First-principles data

tetragonal Nb$_{2}$VRu$_{5}$B$_{2}$ (space group P4/mbm) / DFT (PBE) / cell volume per atom 13 Å³/atom
rutile VO2 (space group P42/mnm) / DFT (PBEsol) / cell volume per atom 10 Å³/atom; vs observed: volume = 9.77 Å³/atom (diffraction)
monoclinic NaLi$_{3}$C$_{2}$O$_{6}$ (space group C2/m) / DFT (PBE) / cell volume per atom 12 Å³/atom
orthorhombic Nb$_{3}$Mo$_{3}$PtAl (space group Pmm2) / DFT-LDA / cell volume per atom 16 Å³/atom
2H-GaP / GFN1-xTB (tight binding) / cell volume per atom 23 Å³/atom; vs observed: GaP (F-43m): volume = 20.24 Å³/atom (diffraction)
tetragonal ZrNbC$_{2}$ (space group P4/mmm) / revTPSS / cell volume per atom 12 Å³/atom
rhombohedral Gd$_{10}$Os$_{3}$Ru$_{3}$Zn$_{4}$ (space group R3) / PBE+U / cell volume per atom 23 Å³/atom
tetragonal CuIn$_{3}$As$_{2}$Se$_{2}$ (space group P-4m2) / DFT (PBEsol) / cell volume per atom 26 Å³/atom
rhombohedral CdHgSeTe (space group R3m), under biaxial strain of +2% in the (0001) plane / Stillinger-Weber (force field) / cell volume per atom 31 Å³/atom
LiYSe2 (space group R-3m) / PET-OMat-S (machine-learned potential) / cell volume per atom 23 Å³/atom
In2AlPAs2 (space group Cm), at 8 GPa / PBE+D3(BJ) / cell volume per atom 23 Å³/atom
GeSi2 (space group Cm) / PET-MAD-S 1.6 (machine-learned potential) / cell volume per atom 21 Å³/atom
B2 TiRh / SevenNet-0 (machine-learned potential) / cell volume per atom 15 Å³/atom; vs observed: TiRh (P4/mmm): volume = 14.60 Å³/atom (diffraction)
trigonal Ba$_{2}$SrZr$_{3}$O$_{9}$ (space group P-3m1) / SevenNet-l3i5 (machine-learned potential) / cell volume per atom 15 Å³/atom
hcp Cu, under biaxial strain of +1% in the (11-20) plane / GFN1-xTB (tight binding) / cell volume per atom 14 Å³/atom; vs observed: unstrained Cu (Fm-3m): volume = 11.50 Å³/atom (diffraction)
trigonal InGaPAs (space group P3m1), ε_[0001] = +1.5%, uniaxial / DFT (PBEsol) / cell volume per atom 24 Å³/atom
tetragonal Ta$_{2}$CN (space group P4/nmm), under biaxial strain of +3% in the (100) plane / SevenNet-0 (machine-learned potential) / cell volume per atom 11 Å³/atom
SnGe2Si3N8 (space group Pm), +1.2% biaxial strain in the (010) plane / DFT (PBE) / cell volume per atom 12 Å³/atom
tetragonal Pb$_{2}$SnTiO$_{6}$ (space group P4/mmm), under 6 GPa / PET-MAD-S 1.6+D3(BJ) (machine-learned potential) / cell volume per atom 12 Å³/atom
2H-SiGe, ε_[1-100] = -2.25%, uniaxial / GFN1-xTB (tight binding) / cell volume per atom 23 Å³/atom
monoclinic CrBr$_{2}$ (space group C2/m), under 3 GPa / DFT-LDA (remark: not the ground state; doubtful: it relaxed to a cell whose proportions differ from the given one's by over 8%) / cell volume per atom 22 Å³/atom
trigonal YAlBN$_{3}$ (space group P3m1) / AM05 / cell volume per atom 11 Å³/atom
rhombohedral Co$_{6}$Cu (space group R-3m), under biaxial strain of -1% in the (0001) plane / MEAM (force field) / cell volume per atom 11 Å³/atom
FePd2PtNi4 (space group P4mm), +1.5% uniaxial strain along [001] / r2SCAN meta-GGA / cell volume per atom 13 Å³/atom
rhombohedral ScAlO$_{3}$ (space group R3c), ε_[1-100] = +1%, uniaxial / rigid-ion Morse (force field) / cell volume per atom 10 Å³/atom; vs observed: unstrained ScAlO3 (Pnma): volume = 9.30 Å³/atom (283 K, diffraction)
trigonal Sn$_{3}$Si (space group P3m1), ε_[0001] = -2.25%, uniaxial / DFT (PBEsol) / cell volume per atom 30 Å³/atom
wurtzite HgS, initially wurtzite / DFT-LDA / cell volume per atom 24 Å³/atom; vs observed: HgS (F-43m): volume = 25.05 Å³/atom (diffraction)
cubic Ga$_{3}$BIn (space group Pm-3m) / MACE-MPA-0 (machine-learned potential) / cell volume per atom 18 Å³/atom
trigonal In$_{3}$PSb$_{2}$ (space group P3m1) / PET-OMat-S (machine-learned potential) / cell volume per atom 33 Å³/atom
hexagonal PbSi$_{2}$C$_{3}$ (space group P6$_{3}$mc), under biaxial strain of -3% in the (11-20) plane / DFT (PBEsol) / cell volume per atom 12 Å³/atom
rhombohedral CdSiN$_{2}$ (space group R3m) / vdW-DF-C09 / cell volume per atom 12 Å³/atom
trigonal FeCoPt (space group P3m1) / DFT (PBEsol) / cell volume per atom 13 Å³/atom